DFT results

* Mn7CrCo (space group Fmm2): PBEsol average volume per atom 10.4 A^3/atom
* Sb2SSeTe (space group P21/m, #11): HSE06+D3 average volume per atom 29.2 A^3/atom
* Y4Si3GeO14 (space group P21, #4): HSE06 average volume per atom 12.4 A^3/atom
* Sc3Zr3MnSb2 (space group P-62m, #189): PBEsol (remark: doubtful: it relaxed to a cell whose proportions differ from the given one's by over 8%) average volume per atom 21.1 A^3/atom
* In2S2Se (space group C2/c, #15): PBEsol average volume per atom 23.1 A^3/atom
* Ni2Cu5 (space group Immm, #71): EAM (force field) average volume per atom 11.6 A^3/atom
* Pt2Se3Te (space group P21/m, #11): rVV10 average volume per atom 23.1 A^3/atom
* paratellurite (tellurium(IV) oxide): MACE-MPA-0 (machine-learned potential) average volume per atom 16.1 A^3/atom [measured: volume 14.66 Å³/atom (diffraction)]
* Al8PNAs2Bi2Sb2 (space group Pm, #6): PBEsol average volume per atom 24.9 A^3/atom
* LaYS3 (lanthanum yttrium sulfide) (space group P21/m, #11): PBEsol average volume per atom 24.2 A^3/atom
* Zr12Ag2ZnGa (space group Fm-3, #202): PET-MAD-S 1.6 (machine-learned potential) average volume per atom 21.1 A^3/atom
* BaMgGaSn2 (space group I-4m2, #119): PBEsol average volume per atom 27.7 A^3/atom